First-principles data

compound, space group, system, method, remark, result, experiment
InGaTe2, R3m, -, DFT (r2SCAN), -, computed energy band gap 0.29 eV, -
monoclinic ordered Sn0.5Ge0.5Se, Pm, +3.6% shear deformation between [001] and [010], PET-OMAD-S (machine-learned potential), -, strain energy Es 1.173 meV per atom; shear stress 0.408 GPa, -
LaAlO3, I4/mcm, -3% uniaxial strain along [001], DFT (PBE), -, volume per atom 11.0 Å³/atom, unstrained LaAlO3 (Pm-3m): volume 11.08 Å³/atom (diffraction)
tetragonal ordered PbS0.2Te0.8, I4/mmm, -, DFT (PBE), -, lowest optical-branch frequency at the BZ center (negative for an imaginary mode) -89.71 cm-1, -
inverse spinel Mg2SnO4, Imma, +3% shear strain between [010] and [001], HSE06@PBE, -, computed smallest direct gap 4.146 eV, -
L10 NiFe, -, "uniaxially strained by +1.5% along [001], zero transverse strain", LAK, -, density of states within about 0.2 eV of the Fermi energy 0.607 states/eV per atom; mean magnitude of the group velocity on the Fermi surface 5.049 10⁵ m/s; spin polarization around the Fermi energy -57.90 %; largest on-site spin moment 3.038 Bohr magnetons, "unstrained Fe0.5Ni0.5 (alloy, Fm-3m): ordered moment 2.54 μB (single crystal, for Fe, 300 K, disordered, neutron scattering)"
orthorhombic AuCuSn2, Pnnm, "(100) biaxial strain, ε = +1.5%", PBE+D3(BJ), -, volume per atom 21.5 Å³/atom, -
CsCl-type AlRu, -, -, DFT (PBE), -, volume per atom 13.5 Å³/atom, volume 13.39 Å³/atom (diffraction)
orthorhombic ordered In0.5Ga0.25Al0.25Sb, Fmm2, -, DFT (PBE), -, volume per atom 33.2 Å³/atom, -
MgHgSe2, P3m1, -1.5% uniaxial strain along [1-100], DFT (PBEsol), -, lowest optical-branch frequency at the BZ center (negative for an imaginary mode) 30.65 cm-1, -
hexagonal Ti4HgPbC2, P-6m2, "(11-20) biaxial strain, ε = +1%", DFT (PBEsol), -, εzz (z normal to the (11-20) plane) -0.490 %, -
tetragonal ordered Sc0.5In0.5N, P4/mmm, at a pressure of 4.5 GPa, DFT (PBE), -, unit-cell parameter a 3.230 Å; c-axis length 4.618 Å; calculated density 6.471 g/cm^3; average nearest-neighbor distance ⟨dNN⟩ 2.284 Å; shortest center-to-vertex distance in the In coordination polyhedron 2.284 Å; longest In–X distance (X = first-shell neighbor) 2.309 Å, -
HfTiV2O8, P2, -, PET-OMat-S (machine-learned potential), -, lowest optical-branch frequency at the BZ center (negative for an imaginary mode) -509.9 cm-1, -
monoclinic Au5Cu3Sn8, C2/m, "(001) biaxial strain, ε = +0.75%", DFT (r2SCAN), -, computed energy band gap 0.00 eV, -
hexagonal tin antimonide, P6/mmm, -, DFT (r2SCAN), -, heat of formation 0.17 eV atom⁻¹, -
tetragonal Cd3SeTe2, I-4m2, "(001) biaxial strain, ε = -1.6%", PBE0@PBE, "doubtful: the k-mesh, or the interpolation on it, may be too coarse", computed smallest direct gap 1.971 eV, -